Calculated properties

| crystal | space group | measured | functional | atomic volume [A^3/atom] |
|---|---|---|---|---|
| AgAsI₆Na₂ | R3̄, no. 148 | - | r²SCAN | 35.0 |
| Cd₂Sb₂Sr | P3̄m1, no. 164 | volume = 30.04 Å³/atom (diffraction) | r²SCAN | 30.8 |
| IrO₆Pr₂Sc | P2₁/c, no. 14 | - | r²SCAN | 12.8 |
| IrO₆Pt₂ | C2/m, no. 12 | - | r²SCAN | 11.2 |